Computed values

With GGA-PBEsol, we obtain for a thin (001)-oriented layer of TeO$_{2}$ (~9 Å thick) a theoretical E$_{g}$^dir of 2.606 eV.
With GGA-PBE, we obtain for cubic AuGaAl(110) in #216 (thickness t = 10.8 Å) a work function φ of 4.5 eV.
Calculations on cubic Co$_{4}$N in #221 with PET-OMat-S (machine-learned potential) yield an average volume per atom of 10 Å³ per atom.
With LDA, we obtain for Sn substituting for Si (SnSi) in orthorhombic TiGeSi in #22 (site fraction 1/12) a near-Fermi-level density of states (DOS, window half-width ≈ 0.4 eV) of 0.391 states/eV per atom.
With r²SCAN, we obtain for ScTaN2 in P63/mmc an a-axis length of 3.064 angstrom and a lattice parameter c of 10.62 angstrom. When it is measured, a = 3.053, c = 10.569 Å (ScMN2-type (inverse MAX phase), powder X-ray diffraction).
Calculations on a neutral native W interstitial (W$_\text{i}$) in hexagonal WMo$_{3}$S$_{8}$ in #187 (48-atom supercell, referenced to the pure elements) with r²SCAN (remark: doubtful: it includes the strain energy of another functional's geometry) yield a formation energy of 5.6 eV.
With GGA-PBEsol, we obtain for a thin (001)-oriented layer of TaNiB$_{2}$ (~8 Å thick) an a-axis length of 3.101 angstrom, a lattice parameter b of 5.975 angstrom, a mean nearest-neighbour (NN) spacing of 1.976 angstrom and a separation of the outermost nuclei along the surface normal of 6.732 angstrom.
Calculations on the (001) surface of rock-salt ZnO in Fm-3m (17.1 Å film) with GGA-PBEsol yield an E$_{surf}$ of 0.8 J/m^2.
Calculations on a neutral Mn vacancy (VMn) in rutile MnF$_{2}$ in #136 (supercell size: 24 atoms) with r²SCAN yield an average outward relaxation of the first-neighbor shell around the defect of 0.241 angstrom and a largest atomic shift in the host crystal of 0.314 angstrom.
With HSEsol, we obtain for a thin (101)-oriented layer of RbInTe$_{2}$ (ca. 8 Å thick, outermost rubidium exchanged for cesium) a theoretical E$_{g}$ of 2.0 eV.
Calculations on a neutral Ti-on-Nb antisite defect (TiNb) in trigonal TiTaNbC$_{3}$ in #156 (24-atom supercell, referenced to the pure elements) with MS2 (remark: doubtful: it includes the strain energy of another functional's geometry) yield a formation energy of -1.0 eV.
With GGA-PBE, we obtain for Sn4P3 in R-3m an a-axis length of 4.010 angstrom, a lattice parameter c of 36.03 angstrom, a D$_{calc}$ of 5.637 g/cm3, a mean nearest-neighbour (NN) spacing of 2.733 angstrom and a minimum atomic pair distance r$_{min}$ of 2.686 angstrom. In experiments on it, a = 3.971, c = 35.397 Å (single crystal, 295 K, single-crystal X-ray diffraction) and the density is 5.87 g/cm³ (As3Sn4 type, X-ray diffraction).
Calculations on hexagonal MoRu(11$\bar{2}$0) in #187 (thickness t = 4.1 Å) with GGA-PBE yield a near-Fermi-level density of states (DOS, window half-width ≈ 0.2 eV) of 1.305 states/eV per atom.
Calculations on a thin (110)-oriented layer of TiO$_{2}$ (ca. 10 Å thick, outermost oxygen exchanged for sulfur) with GGA-PBEsol yield a work function φ of 5.9 eV.
Calculations on rhombohedral NaAlSSe in #160 with PBE0@PBE yield a theoretical E$_{g}$^dir of 4.177 eV.
Calculations on the (110) surface of L10 NiFe in P4/mmm (7.1 Å film) with GGA-PBE yield a work function φ of 4.6 eV.
Calculations on Mn4Sb3As in P-6m2 with PW91 (remark: doubtful: it includes the strain energy of another functional's geometry) yield an alloy formation enthalpy from the P63/mmc parent compounds MnSb and MnAs of 29.25 meV atom⁻¹.
Calculations on Cu substituting for Zn (site 3 of 4) in MgZnO2 in P3m1 (1 in 12) with PBE+D3(BJ) yield a total spin magnetic moment of the cell of 1 Bohr magnetons and a largest local magnetic moment (spin contribution) of 0.602 Bohr magnetons.
Calculations on rhombohedral MgCdS$_{2}$ in #160 with GGA-PBEsol yield an average volume per atom of 24 Å³ per atom.
Calculations on AgBiOTe in P4/nmm with SevenNet-l3i5 (machine-learned potential) yield a lowest optical phonon frequency at Γ (imaginary shown as negative) of 20.33 cm⁻¹.
With GGA-PBEsol, we obtain for fcc Cu(001) (thickness t = 14.3 Å) a work function φ of 4.7 eV. In the lab, it shows a work function of 4.6 eV (single crystal, (001) face).
Calculations on orthorhombic TiCrTa$_{2}$O$_{8}$ in #44 with r2SCAN+rVV10 yield an average volume per atom of 11 Å³ per atom.
Calculations on triclinic In$_{8}$AlGaP$_{6}$As$_{4}$ in #1 with GGA-PBE yield a mean nearest-neighbour (NN) distance of aluminum for a coordination number of 4 of 2.465 angstrom.
Calculations on a neutral Ta vacancy (VTa) (site 2 of 3) in monoclinic Ta$_{4}$As$_{3}$P in #5 (supercell size: 32 atoms) with r²SCAN yield an average outward relaxation of the first-neighbor shell around the defect of -0.045 angstrom and a largest atomic shift in the host crystal of 0.110 angstrom.
With r²SCAN, we obtain for monoclinic Nb$_{2}$Se$_{3}$(010) in #11 (thickness t = 6.9 Å) a work function φ of 5.0 eV.
Calculations on a (110) slab of coloradoite (HgTe) (thickness t = 11.5 Å) with GGA-PBE (remark: doubtful: it includes the strain energy of another functional's geometry) yield an E$_{surf}$ of 0.1 J/m^2.
Calculations on rock-salt NaCl(110) (thickness t = 7.9 Å) with LAK (remark: doubtful: it includes the strain energy of another functional's geometry) yield an E$_{surf}$ of 0.4 J/m^2. Experimentally, NaCl (Fm-3m) has a surface energy of 0.3 J/m² (single crystal).
With GGA-PBE, we obtain for a neutral Al vacancy (VAl) in trigonal In$_{2}$AlNP$_{2}$ in #156 (supercell size: 24 atoms) (remark: doubtful) a total spin magnetic moment of the cell of 0.034 Bohr magnetons and a largest local magnetic moment (spin contribution) of 0.002 Bohr magnetons.
Calculations on CaZn3Cu2 in Cmmm with LDA yield a near-Fermi-level density of states (DOS, window half-width ≈ 0.4 eV) of 0.395 states/eV per atom.
With r2SCAN+D4, we obtain for a neutral In vacancy (VIn) in tetragonal RbAu$_{4}$In$_{2}$ in #140 (supercell size: 28 atoms) a near-Fermi-level density of states (DOS, window half-width ≈ 0.4 eV) of 0.301 states/eV per atom.
Calculations on monoclinic SnGe$_{3}$SSe$_{3}$ in #6 with LDA yield a theoretical widest DOS gap near the Fermi level E$_{F}$ of 0.669 eV and a theoretical gap between the highest occupied and lowest unoccupied levels of 0.669 eV.
Calculations on β-Sn(110) (thickness t = 8.4 Å) with GGA-PBEsol yield a theoretical E$_{g}$ of 0.0 eV. When bulk Sn (I41/amd) is measured, the band gap is 0 eV (a metal, no gap).